{"formula": "ilmenite-type MgSnO3", "sg": "R-3", "case": "(11-20) surface, against: InP", "xc": "band alignment (HSE06, as a correction to r²SCAN)", "barrier for electrons from InP by HSE06 [eV]": -0.24, "barrier for holes from InP by HSE06 [eV]": 3.40, "limiting barrier from InP by HSE06 [eV]": -0.24}
{"formula": "calcite-type AlBO3", "xc": "HSE06 with spin-orbit coupling where it matters, at 300 K", "density-of-states mass of the electrons in HSE06 [mₑ]": 1.48}
{"formula": "NaCl-type YSb", "xc": "DFT (r2SCAN)", "density [g/cm³]": 5.84, "cohesive energy [eV/atom]": 4.73, "states at Fermi level [per eV per atom]": 0.108, "expt.": "density 5.97 g/cm³ (298 K), cohesive energy 4.72 eV per atom (heats of formation)"}
{"formula": "Rh2Nb", "sg": "Cmmm", "xc": "DFT (r2SCAN)", "density [g/cm³]": 11.08, "energy above competing phases [meV/atom]": -12, "cohesive energy [eV/atom]": 6.30, "states at Fermi level [per eV per atom]": 0.57}
{"formula": "VZn2N3", "sg": "Cmc2_1", "xc": "DFT (r2SCAN)", "volume [Å³/atom]": 11.5}
{"formula": "W8GaSc7Sr16O48", "sg": "P-1", "xc": "hybrid DFT (HSE06)", "theoretical band gap [eV]": 1.01}
{"formula": "CdSnBiSb", "sg": "R3m", "xc": "r²SCAN+rVV10", "formation energy [eV/atom]": 0.09}
{"formula": "ZnAs", "sg": "Pbca", "xc": "hybrid DFT (HSE06)", "theoretical least direct gap [eV]": 1.39}
{"formula": "Y5Al3C4", "sg": "C2/m", "case": "rich: C", "xc": "DFT (r2SCAN)", "surface energy of the lowest termination of the easiest face at the C-rich limit [J/m²]": 0.89, "work function of the lowest termination of the easiest face at the C-rich limit [eV]": 3.58}
{"formula": "NaInSb", "sg": "C2/m", "xc": "DFT (r2SCAN)", "magnetic moment [μB/atom]": 0.00}
{"formula": "VS4I", "sg": "P-1", "xc": "DFT (r2SCAN)", "elongation of the equilibrium shape": 4.47, "share of the equilibrium shape on its main form of face [%]": 54}
{"formula": "NH4Be2BO3F2", "sg": "R3", "xc": "G₀W₀@r²SCAN", "theoretical band gap by G0W0 [eV]": 10.04, "expt.": "NH4Be2BO3F2 (R32): optical gap 8.12 eV (UV absorption edge)"}
{"formula": "IrRuPr2Si2", "sg": "P-4m2", "xc": "DFT (r2SCAN)", "bulk modulus [GPa]": 85}
{"formula": "Al5Fe2Ti", "sg": "I4/mmm", "xc": "DFT (r2SCAN)", "shear modulus [GPa]": 78, "Young's modulus [GPa]": 194}
{"formula": "PdBaGe2", "sg": "Cmcm", "xc": "DFT (r2SCAN)", "volume [Å³/atom]": 23.6}
{"formula": "NiCaSi2O6", "sg": "C2/c", "xc": "hybrid DFT (HSE06)", "theoretical least direct gap [eV]": 6.01, "density [g/cm³]": 3.79, "energy above competing phases [meV/atom]": 2}
{"formula": "alpha-MnAs", "xc": "DFT (r2SCAN)", "shear modulus [GPa]": 45, "Young's modulus [GPa]": 110}
{"formula": "CdMgTe2(010) surface", "sg": "Pmn2_1", "xc": "r²SCAN+rVV10", "semilocal electron affinity [eV]": 3.85, "semilocal ionisation energy [eV]": 5.85}
{"formula": "WMg3O6", "sg": "R-3", "xc": "r²SCAN+U", "shear modulus [GPa]": 73, "Young's modulus [GPa]": 187}
{"formula": "KGe2N3", "sg": "Cmc21", "xc": "DFT (r2SCAN)", "volume [Å³/atom]": 13.1}
{"formula": "Hf2Fe3Si", "sg": "P63/mmc", "xc": "DFT (r2SCAN)", "formation energy [eV/atom]": -0.48}
{"formula": "WN18", "sg": "P-3", "xc": "G0W0 with spin-orbit coupling", "theoretical band gap [eV]": 3.48}
{"formula": "wurtzite CdS", "xc": "G₀W₀@r²SCAN (with r²SCAN's spin-orbit coupling added)", "theoretical least direct gap by G0W0 with spin-orbit coupling [eV]": 2.47, "theoretical excess of the least direct gap over the band gap by G0W0 with spin-orbit coupling [eV]": 0.00}
{"formula": "Sr5CaO6", "sg": "C2/m", "xc": "DFT (r2SCAN)", "density [g/cm³]": 4.79, "energy above competing phases [meV/atom]": 17, "cohesive energy [eV/atom]": 5.33}
{"formula": "Ni7Fe2Ho3", "sg": "R-3m", "xc": "DFT (r2SCAN)", "volume [Å³/atom]": 14.3}
{"formula": "CuAuInGaTe4", "sg": "I-4", "xc": "HSE06+D3", "theoretical least direct gap [eV]": 0.90, "theoretical band gap with spin-orbit coupling [eV]": 0.67, "density [g/cm³]": 6.89, "energy above competing phases [meV/atom]": 15}
{"formula": "WNa4O5", "sg": "P-1", "xc": "G₀W₀@r²SCAN", "theoretical band gap by G0W0 [eV]": 5.98}
{"formula": "GaAgTeSe", "sg": "I2_12_12_1", "case": "Cu at an interstitial site (Cu_i)", "xc": "the study of a defect (r²SCAN+rVV10, against HSE06's band edges)", "defect's formation energy in mid-gap, under the growth that favours it [eV]": 1.13, "interstitial's formation energy in mid-gap, from its element [eV]": 0.96}
{"formula": "GaSm3O6", "sg": "Cmc2_1", "xc": "DFT (r2SCAN)", "volume [Å³/atom]": 14.2, "expt.": "volume 14.28 Å³/atom (diffraction)"}
{"formula": "Ta5C4", "sg": "C2/m", "xc": "DFT (r2SCAN)", "density [g/cm³]": 14.53, "energy above competing phases [meV/atom]": 25, "cohesive energy [eV/atom]": 8.50, "states at Fermi level [per eV per atom]": 0.27}
{"formula": "TbNaSi2O6", "sg": "P-1", "xc": "hybrid DFT (HSE06)", "remark": "4f levels left out", "theoretical least direct gap [eV]": 6.07}
{"formula": "CuAu-type BiLi(110) surface", "xc": "DFT (r2SCAN)", "surface energy [J/m2]": 0.35}